First-principles data

Compound, Space group, System, Method, Remark, Result, experimental value
intermetallic Ti₃Nb₂Ru₅, P-1, -, DFT-r2SCAN, -, electronic DOS in a window of about ±0.4 eV centered on the Fermi energy 0.688 states/eV per atom, -
PdCu4, C2/m, "neutral B interstitial, 30-atom cell, Pd-rich", optPBE-vdW, doubtful: it includes the strain energy of another functional's geometry, formation energy E_f 1.89 eV, -
NbV₃O₁₀ (niobium vanadium oxide), Pm, -, rev-vdW-DF2, -, orientationally averaged effective hole mass (harmonic average) 2.936 m0; V₂O₅–Nb₂O₅ mixing energy (P21/m endmembers as reference) 12.63 meV/atom, -
HfCrSi (hafnium chromium silicide), Pnma, "(0 1 0) surface plane, 6.8 Å film", DFT-PBEsol, -, E_surf 2.72 J m-2, -
W3MoC4, Imm2, "(100) surface, 4.3 Å film", DFT-r2SCAN, -, mean nearest-neighbor separation 2.078 Å; film thickness measured between the outermost atomic centers 2.720 Å; separation of the closest pair of atoms 2.035 Å, -
SrTeF6, C2/m, "(010) surface, 9.5 Å film", r²SCAN+D3(BJ)+SOC, -, electron affinity χ 3.02 eV, -
Y7LuAsP3Te4, C2/m, far pair, DFT-HSE06, -, electronic DOS in a window of about ±0.4 eV centered on the Fermi energy 0.305 states/eV per atom, -
Zr₂TiSnS₈ (zirconium titanium tin sulfide), P2/m, "N_S (site 2 of 4), 1 in 16", PET-OMAD-S (machine-learned potential), doubtful: it includes the strain energy of another functional's geometry, substitutional energy 1.64 eV, -
iron monoboride, I4₁/amd, -, DFT-r2SCAN, -, electronic DOS in a window of about ±0.4 eV centered on the Fermi energy 0.546 states/eV per atom; spin polarization near the Fermi level -40.80 %; largest on-site spin moment 1.671 μ_B, "FeB (Pnma): ordered moment = 1.1 μB (for Fe, 4 K, magnetisation)"
BaLa2PdO5, P4/mbm, "Cl substituting for O (6-fold site), 1 in 20", DFT-HSE06, -, lattice parameter along the a axis 6.932 Å; c lattice constant 6.040 Å; average distance from the dopant atom to the nearest neighboring atom 2.331 Å; relative change in mean atomic volume 3.822 %, -
MoRh2Zn, P4/mmm, "neutral Zn-on-Mo antisite, 32-atom cell", BLYP, -, electronic DOS in a window of about ±0.4 eV centered on the Fermi energy 0.593 states/eV per atom, -
HgSnS (mercury tin sulfide), P2₁/m, "(0 1 0) surface plane, 9.9 Å film", DFT-r2SCAN, doubtful: it includes the strain energy of another functional's geometry, E_surf 0.29 J m-2, -
U₂PN₂ (11-20) surface, P-3m1, 7.5 Å film, DFT-r2SCAN, -, electronic DOS in a window of about ±0.2 eV centered on the Fermi energy 0.569 states/eV per atom; spin polarization near the Fermi level 97.76 %; largest on-site spin moment 1.650 μ_B, -
HfZrTaTe₆ (hafnium zirconium tantalum telluride), Cm, -, HSE06+D3(BJ), -, atomic volume 27.3 Å^3/atom, -
Al3Ga2N3As2, C2, -, DFT-PBEsol, -, enthalpy of formation -0.56 eV per atom, -
Ag₂CdHg₃Al₂S₈, C2, -, PET-OMat-S (machine-learned potential), -, compression modulus 46 GPa, -